Ir2CuZn5 (I4/mmm) | DFT (LDA) (remark: doubtful) | D(E) averaged from about 0.4 eV below to about 0.4 eV above E_F 0.350 states/eV per atom
Fe4CoNi15 (P4/mmm) | DFT (LDA) (remark: doubtful: it includes the strain energy of another functional's geometry) | ΔE_f 0.0 eV per atom
HfTi2AlN (Cmcm), neutral B in an interstitial position (B_i), 30-site supercell, all Δμ = 0 relative to the elemental phases | optB86b-vdW (remark: doubtful: it includes the strain energy of another functional's geometry) | formation energy E_f 0.7 eV
ordered In0.5Ga0.5N (Pc), N-site C (C_N) (site 3 of 4), 1 out of 16 | DFT-HSE06 | calculated largest spacing between adjacent energy levels near the Fermi level 1.272 eV | calculated energy separation between the highest filled and lowest empty states 0.000 eV; vs experiment: In0.5Ga0.5N (alloy, wurtzite, P63mc): band gap = 1.75 eV (film, 295 K, optical absorption)
(100) VCr7 surface (I4/mmm), 8.0 Å thick layer | r2SCAN+rVV10 | work function Φ 5.0 eV
(110) SrCaAuN surface (Cmcm), 10.8 Å thick layer | HISS | valence band maximum below the vacuum level 2.7 eV
Fe2MnGeN (I4/mcm), (100) surface, 5.1 Å film | DFT-HSE06 (remark: not the ground state) | total magnetic moment per atom 1.8 μB/atom
Ti6Pt7Al16 (Fm-3m), Pt-site Pd (Pd_Pt) (site 1 of 2), 1 out of 7 | rev-vdW-DF2 | energy of substitution 0.7 eV
Hf4Ti3C3N4 (R3m) | PET-OMat-S (machine-learned potential) | K_0 244 GPa
HoOH (F-43m) | BEEF-vdW | maximum atom-resolved spin moment 3.815 μ_B
ordered In0.6Ga0.4N (I-4m2), Ga-site Al (Al_Ga), 1 out of 10 | MACE-MPA-0 (machine-learned potential) | energy of substitution -1.8 eV
cadmium monosulfide (Cm), S-site As (As_S) (site 4 of 6), 1 out of 24 | r2SCAN+D4 (remark: doubtful: the moment doesn't fit the electron count, so bands are partly filled on this k-mesh) | total spin magnetic moment of the cell 0.778 μ_B | maximum atom-resolved spin moment 0.286 μ_B
(100) ZrNiCuSi2 surface (I-4m2), 7.4 Å thick layer | HISS+SOC | calculated E_g 0.0 eV
Ti4CuZn, (110) slab, approx. thickness 10 Å, Ag instead of the outermost Cu | DFT-PBEsol | total magnetic moment per atom 0.2 μB/atom
Zr5Pb3Sb (P63/mcm), neutral Zr-site vacancy (V_Zr) (7-fold site), 36-site supercell, all Δμ = 0 relative to the elemental phases | DFT-r2SCAN | formation energy E_f 1.8 eV
(110) Pd8ZnIn2 surface (C2/m), 3.9 Å thick layer | r2SCAN+SOC | D(E) averaged from about 0.2 eV below to about 0.2 eV above E_F 0.509 states/eV per atom
rock-salt titanium(IV) carbide, C-site Si (Si_C), 1 out of 27 | DFT-r2SCAN | D(E) averaged from about 0.4 eV below to about 0.4 eV above E_F 0.148 states/eV per atom
Mg3CdSn2O8 (Pm) | DFT-HSE06 | calculated E_g 4.0 eV
Cu3Sn (P63/mmc), Cu-site Pb (Pb_Cu), 1 out of 18 | DFT-HSE06 | D(E) averaged from about 0.4 eV below to about 0.4 eV above E_F 0.206 states/eV per atom
Ag2CuAl (P4mm) | PET-MAD-S 1.6 (machine-learned potential) (remark: doubtful: it relaxed to a cell whose proportions differ from the given one's by over 8%) | c44 61.68 GPa | Poisson's ratio (Hill) 0.349 | longitudinal wave velocity of the polycrystalline aggregate 4.096 km/s | aggregate shear-wave velocity V_S 1.973 km/s | Θ_D (elastic) 266.9 K
La7Bi2SbN2 (I4/mmm), Bi-site Fe (Fe_Bi), 1 out of 4 | DFT-r2SCAN | energy of substitution 4.1 eV
(110) Fe6PtPdNi2 surface (P4mm), 7.5 Å thick layer | DFT-HSE06 (remark: doubtful: it includes the strain energy of another functional's geometry) | specific surface energy 2.0 J m⁻²
HfZrAsP (P-3m1) | DFT-r2SCAN | a 3.736 Å | lattice constant c 12.63 Å
CsInVCl6 (P312) | r2SCAN+rVV10 (remark: not the ground state; doubtful) | direction-averaged hole mass m_h (harmonic mean) 6.982 m_e